Computed values

Task: estimate the r2SCAN+D3(BJ) result for W₄Se₅Te₃ (Pm, #6).
Answer: harmonic mean of the directional hole effective masses 1.044 m0

Task: estimate the PBE result for zinc-blende CdTe (F-43m) (+0.5% biaxial strain in the (110) plane).
Answer: lowest zone-centre optic mode frequency (negative when imaginary) 133.7 1/cm

Task: estimate the MACE-MPA-0 (machine-learned potential) result for Zr₃O (P6₃22, #182) (+1% biaxial strain in the (10-10) plane).
Answer: average volume per atom 18.5 Å³/atom
In experiments on unstrained Zr3O (R-3c), the volume is 17.83 Å³/atom (diffraction).

Task: estimate the PBEsol result for InAl₃P₂As₂ (R3m, #160) (-1.5% biaxial strain in the (0001) plane).
Answer: average volume per atom 22.4 Å³/atom

Q: What does PBE give for beta-NiZn (Pm3̄m, #221)?
A: The average volume per atom is 12.2 Å³/atom.
Measurements on NiZn (Pm-3m) find a volume of 12.30 Å³/atom (diffraction).

Task: estimate the GW (G₀W₀@PBE) result for Na2H2SbCl (Pm).
Answer: calculated smallest direct gap 1.820 eV

Q: What does HSE06@PBE give for W₂MoO₉ (P3̄m1, #164)?
A: The calculated Eg is 1.91 eV.

Task: estimate the PET-MAD-S 1.6 (machine-learned potential) result for NbVO5 (Cm) (-1.2% biaxial strain in the (001) plane).
Answer: average volume per atom 13.0 Å³/atom

Task: estimate the PBE0@PBE result for LaYAl₂O₆ (R32, #155) (+2.4% biaxial strain in the (0001) plane, other dimensions held).
Answer: calculated Eg 7.44 eV

Q: What does PBEsol give for Sr3Ge2As4 (P21/c) (+2% biaxial strain in the (001) plane, other dimensions held)?
A: The average nearest-neighbor distance is 2.687 Å, the smallest first-neighbour distance of strontium is 3.124 Å and the distance from Sr to its farthest first-shell neighbor is 3.737 Å.

Q: What does PBEsol give for TiMoN (Imma, #74) (+0.5% uniaxial strain along [010])?
A: The distance from N to its farthest first-shell neighbor is 2.139 Å and the avg. transverse strain εT is -0.153 %.

Q: What does PBE give for W₃Mo₃B₂P₂ (Amm2, #38) (+2% biaxial strain in the (001) plane, other dimensions held)?
A: The near-Fermi-level density of states (DOS, window half-width ≈ 0.2 eV) is 0.568 states/eV per atom, the strain energy per atom is 17.83 meV/atom and the average in-plane normal stress (+ tensile, − compressive) is 10.29 GPa.

Q: What does PBEsol give for CaPbTi₂S₆ (P4/mmm, #123) (on the lattice of SrPbTi2S6)?
A: The near-Fermi-level density of states (DOS, window half-width ≈ 0.2 eV) is 0.295 states/eV per atom.

Q: What does r2SCAN give for rutile-type ferrous fluoride (+2% biaxial strain in the (001) plane)?
A: The total magnetic moment per atom is 0.00 μB per atom.
In the lab, FeF2 (amorphous) shows a saturation moment per atom of 1.3 μB (film, approximate; saturated at high field, below 21 K, magnetization).

Task: estimate the SevenNet-l3i5+D3(BJ) (machine-learned potential) result for TlGaSSe (P6̄m2, #187) (remark: doubtful: it relaxed to a cell whose proportions differ from the given one's by over 8%; without LO-TO splitting).
Answer: ω_max(Γ) 268 1/cm

Q: What does PBE give for cubic perovskite RbVF₃?
A: The Debye temperature from elastic constants is 383.8 K.

Q: What does LDA give for an atomically thin sheet of Hf₃Se₅Te (-1.6% uniaxial strain along a shortest lattice vector)?
A: The calculated Eg is 0.21 eV.

Task: estimate the PBE0@PBE result for LiF₂H (R3̄m, #166).
Answer: calculated Eg 11.11 eV

Q: What does PET-MAD-S 1.6 (machine-learned potential) give for W3Ge2Si4 (Fmm2) (+1.6% biaxial strain in the (010) plane, other dimensions held)?
A: The strain energy per atom is 10.77 meV/atom and the average in-plane normal stress (+ tensile, − compressive) is 7.558 GPa.

Task: estimate the PBEsol result for AuSn (Pnma).
Answer: average volume per atom 21.4 Å³/atom
When AuSn (P63/mmc) is measured, the volume is 22.35 Å³/atom (diffraction).

Q: What does HSE06@PBE give for In₂GeSiO₇ (Cm, #8) (+0.8% biaxial strain in the (100) plane)?
A: The calculated smallest direct gap is 4.221 eV.

Task: estimate the LDA result for Cs₂Nb₂I₃Br₃ (Amm2, #38).
Answer: average volume per atom 32.3 Å³/atom

Q: What does PBE give for GeSi5N8 (I-4) (-1.5% biaxial strain in the (001) plane)?
A: The average in-plane normal stress (+ tensile, − compressive) is -5.092 GPa.

Task: estimate the PET-OMat-S (machine-learned potential) result for NaLaW₂Se₈ (I4̄, #82) (remark: without LO-TO splitting).
Answer: ω_max(Γ) 297 1/cm

Task: estimate the GFN1-xTB (tight binding) result for In₈P₃As₅ (Pm, #6) (-1% biaxial strain in the (001) plane).
Answer: strain energy per atom 1.595 meV/atom and average in-plane normal stress (+ tensile, − compressive) -0.938 GPa

Q: What does PBE give for MnZn (Pm3̄m, #221)?
A: The total magnetic moment per atom is 1.45 μB per atom.

Task: estimate the PBEsol result for Fe2PtPd (I4/mmm).
Answer: lattice parameter a 3.789 Å, c-axis lattice parameter 7.398 Å, crystallographic density Dx 12.92 g/cm³ and average nearest-neighbor distance 2.648 Å

Task: estimate the PET-OMat-S (machine-learned potential) result for thorium diantimonide (P4/nmm, #129) (+1.5% biaxial strain in the (110) plane).
Answer: average volume per atom 30.5 Å³/atom
In the lab, unstrained ThSb2 (P4/nmm) shows a volume of 28.97 Å³/atom (diffraction).

Q: What does PET-OMAD-S (machine-learned potential) give for CuCo2AlO4 (C2/m) (-0.75% biaxial strain in the (001) plane)?
A: The average volume per atom is 9.7 Å³/atom.

Task: estimate the PW91 result for an atomically thin sheet of NbMoS₄ (+0.75% uniaxial strain in its plane, at right angles to a shortest lattice vector).
Answer: electron work function 6.05 eV

Task: estimate the PBEsol result for K₂NbBiO₆ (Fm3̄m, #225).
Answer: average volume per atom 13.5 Å³/atom

Task: estimate the r2SCAN result for disodium peroxide (P6₃/mmc, #194).
Answer: average volume per atom 15.8 Å³/atom
In the lab, NaO (P-62m) shows a volume of 12.48 Å³/atom (diffraction).